How well do first-principles methods describe ZrP2O7 (Pa-3)?

Bulk modulus: calculated: DFT (r2SCAN) 137 GPa | expt.: 39 GPa; 60 GPa (ceramic, about 96% dense, pressureless sintered)
Volume: calculated: DFT (r2SCAN) 15.19 Å³/atom | expt.: 14.02 Å³/atom (diffraction)
Lattice constant a: calculated: DFT-PBE 8.524 Å | expt.: 8.2 Å (K6_1); 8.22 Å (K6_1 type); 8.206 Å (cubic); 8.241 Å (cubic pyrophosphate, powder XRD)